| compound | symmetry | case | theory | remark | result | observed |
|---|---|---|---|---|---|---|
| SrMnCl4 | P2/m | on the lattice of CaMnCl4 | M11 | - | largest atomic spin magnetic moment 4.779 μB | - |
| Ba3SrFe2O6 | C2 | - | HSE06 | - | largest atomic spin magnetic moment 3.589 μB | - |
| FePd4Au | Pmmm | uudd state | r2SCAN | - | largest atomic spin magnetic moment 3.543 μB; energy relative to the FM-initialized state 80.34 meV per Fe atom | - |
| C4H16Cl4FeN2 | P21/c | 1 GPa | HISS | - | largest atomic spin magnetic moment 3.590 μB | - |
| NaBaVF6 | P312 | +1% biaxial strain in the (0001) plane | LDA | - | largest atomic spin magnetic moment 1.711 μB; strain energy 0.559 meV/atom; half-trace of the in-plane stress tensor (compression negative) 0.612 GPa | - |
| CuGeF6 | P-1 | - | WC | - | largest atomic spin magnetic moment 0.754 μB | - |
| VPt2S6 | R-3 | ferromagnetic (0001) sheets with alternating magnetization | HISS | doubtful: the run may have ended in a false, metastable or unconverged electronic or spin state | largest atomic spin magnetic moment 1.807 μB | - |
| CrSiTe3 | R-3 | - | rev-vdW-DF2 | - | largest atomic spin magnetic moment 3.021 μB | ordered moment = 2.8 μB (rhombohedral van der Waals layered, single crystal, for Cr, 2 K, isothermal magnetization) |
| K2MoOCl5 | I4mm | under uniaxial strain of -1% in the [100] direction | HSE06 | - | largest atomic spin magnetic moment 0.904 μB | - |
| Gd6UO12 | R-3 | - | HISS | - | largest atomic spin magnetic moment 6.846 μB | - |
| MnF3 | C2/c | parallel spin alignment | HSE06 | - | largest atomic spin magnetic moment 3.911 μB | MnF3 (monoclinic, C2/c): ordered moment = 4 μB (for Mn, neutron diffraction) |
| MnAlBSnO6 | R3 | - | PBEsol | - | largest atomic spin magnetic moment 4.285 μB | - |
| Y3Cr5O12 | Ia-3d | - | HSE06 | - | largest atomic spin magnetic moment 2.904 μB | - |
| Gd3Co6Ga2 | Im-3m | - | PBE+U | - | largest atomic spin magnetic moment 7.040 μB | - |
| SrMnSn | P4/nmm | - | HSE06 | - | largest atomic spin magnetic moment 4.329 μB | - |
| CrPt2In | P4/mmm | - | r2SCAN+SOC | - | largest atomic spin magnetic moment 3.754 μB; maximum absolute site-resolved orbital moment m_orb 0.037 μB | - |
| V2OH2F2 | C2/c | shear strain of +2.4% between the [010] and [001] directions | r2SCAN+rVV10 | - | largest atomic spin magnetic moment 1.560 μB; strain energy 1.327 meV/atom; shearing stress (τ) 1.655 GPa | - |
| monoclinic FeNbO4 | P2/c | +1% biaxial strain in the (001) plane | HSE06 | - | largest atomic spin magnetic moment 4.237 μB | - |
| Pb2FeTaO6 | Pmm2 | - | LDA+U | not the ground state | largest atomic spin magnetic moment 4.167 μB | Pb2FeTaO6 (alloy, R3m): ordered moment = 3.08 μB (for Fe, 10 K, neutron powder diffraction) |
| EuCuSF | P4/nmm | +1% uniaxial strain along [001] | TASK | - | largest atomic spin magnetic moment 6.592 μB | - |
| Mg2MnPN4 | Fmm2 | - | PBEsol | - | largest atomic spin magnetic moment 3.131 μB | - |
| CuCrTe2 | Cm | - | HSE06 | not the ground state | largest atomic spin magnetic moment 3.357 μB | - |
| Sr2MnNbO6 | Fm-3m | initially in the Fm-3m phase | HSE06 | - | largest atomic spin magnetic moment 3.800 μB | - |
| AgTlCoCl4 | I-4 | parallel spin alignment | PBEsol | - | largest atomic spin magnetic moment 2.375 μB | - |
| Zr4FeN2 | Cmcm | ferromagnetic (001) sheets with alternating magnetization | r2SCAN | doubtful | largest atomic spin magnetic moment 1.362 μB | - |
| OsHBr2Cl4 | C2/m | - | r2SCAN+D3(BJ) | - | largest atomic spin magnetic moment 1.999 μB | - |
| KFeSe2 | C2/c | +1.5% biaxial strain in the (001) plane | LDA | - | largest atomic spin magnetic moment 2.764 μB | unstrained KFeSe2 (C2/c): ordered moment = 3 μB (powder, for Fe, neutron diffraction) |
| InFeGaF6 | C2 | - | HISS | - | largest atomic spin magnetic moment 3.645 μB | - |
| Sr3PbCu2O6 | P1 | C2 order | optB88-vdW | doubtful | largest atomic spin magnetic moment 0.000 μB | - |
| MnSe | P-3m1 | -2% biaxial strain parallel to (0001) | rev-vdW-DF2 | - | largest atomic spin magnetic moment 3.495 μB; median optical transition energy E_med 2.804 eV; strain energy 4.034 meV/atom; half-trace of the in-plane stress tensor (compression negative) -1.409 GPa | - |
| Sr3NiO4 | Pm-3m | cell parameters taken from Sr3PbO4 | PBEsol+U | - | largest atomic spin magnetic moment 1.866 μB | - |
| Mg3MnO4 | Pmmm | +1.6% biaxial strain parallel to (010) | HSE06 | - | largest atomic spin magnetic moment 4.333 μB | - |